Simulation summary

| compound | symmetry | case | functional | remark | volume [Å³ per atom] | expt. |
|---|---|---|---|---|---|---|
| AuBa | P6₃/mmc | - | HSE06 hybrid DFT | - | 35.6 | AuBa (Pnma): volume = 32.83 Å³/atom (diffraction) |
| FeGaSi | F4̄3m | - | r2SCAN meta-GGA | doubtful: a missing or small moment may come from starting with too little spin, or none | 13.8 | - |
| CN₃Zr₄ | Cmmm | - | r2SCAN+SOC | - | 12.3 | - |
| BiBr₆Cs₂Li | Fm3̄m | - | SCAN | - | 34.7 | - |
| KLiZnO2 | P3m1 | - | GGA-PBEsol | - | 12.4 | - |
| Au₃Se₄V | P4̄3m | - | GGA-PBEsol | - | 26.3 | - |
| Al₂AsIn₃N₄ | R3m | under biaxial strain of -2% in the (101̄0) plane | GGA-PBEsol | - | 15.2 | - |
| BaRuIn3 | Pm-3m | - | r2SCAN meta-GGA | - | 27.9 | - |
| La₄O₄STe | Cmmm | under biaxial strain of +0.8% in the (100) plane | PET-MAD-S 1.6 (machine-learned potential) | - | 21.3 | - |
| AlAs₆GaIn₄ | P3m1 | - | PET-OMAD-S+D3(BJ) (machine-learned potential) | - | 25.6 | - |
| infinite-layer LaNiO₂ | - | under biaxial strain of -0.8% in the (001) plane | GGA-PBEsol | - | 12.5 | - |
| B19 PtTi | - | - | r2SCAN meta-GGA | - | 15.4 | PtTi (Pm-3m): volume = 16.26 Å³/atom (diffraction) |
| Ca₃Li₂Sr | P4mm | - | GGA-PBEsol | - | 35.9 | - |
| L12 HfIr₃ | - | - | r2SCAN meta-GGA | - | 15.3 | volume = 15.23 Å³/atom (diffraction) |
| NaS₂Tl | P6̄m2 | - | HSE06 hybrid DFT | - | 27.8 | - |
| KMgSb | P4/nmm | - | PET-OMat-S+D3(BJ) (machine-learned potential) | - | 30.7 | volume = 31.65 Å³/atom (diffraction) |
| AlIn₂N₄Sc | Amm2 | 15 GPa | r2SCAN meta-GGA | - | 12.8 | - |
| CaMgSe₂ | C2/m | - | GGA-PBEsol | - | 27.5 | - |
| CdZn2S2Te | Imm2 | - | BEEF-vdW | - | 25.4 | - |
| Ge₂LaPdSn | I4mm | - | HSE06 hybrid DFT | - | 22.0 | - |
| In₂SeTe | Cm | +3% axial strain in the [010] direction | optB88-vdW | doubtful: it relaxed to a cell whose proportions differ from the given one's by over 8% | 31.4 | - |
| GeINaO₆ | P312 | - | DFT-LDA | - | 12.4 | - |
| CdK₂S₄Sn | I4̄2m | 6 GPa | GGA-PBEsol | - | 21.2 | - |
| In3GaSe2S2 | Cm | - | r2SCAN+D3(BJ) | - | 24.7 | - |
| Sc₂Te | P6₃mc | - | HSE06 hybrid DFT | - | 26.2 | - |
| Zr3Ir2PdAl3 | P-62m | - | GGA-PBEsol | - | 17.1 | - |
| CoAgTe4 | P2/m | at 1.5 GPa | HSE06 hybrid DFT | - | 24.8 | - |
| matlockite-type BrFSr | P4/nmm | - | r2SCAN meta-GGA | - | 22.0 | - |
| cubic magnesium hexafluorozirconate | - | - | SCAN | - | 15.5 | - |
| WV2B6 | P6/mmm | - | r2SCAN meta-GGA | - | 8.1 | - |
| kesterite CZTSe | I4̄ | - | GGA-PBEsol | - | 22.6 | Cu2ZnSnSe4 (I-42m): volume = 22.93 Å³/atom (diffraction) |
| K2CuBi | Cmcm | - | r2SCAN+D4 | - | 33.5 | - |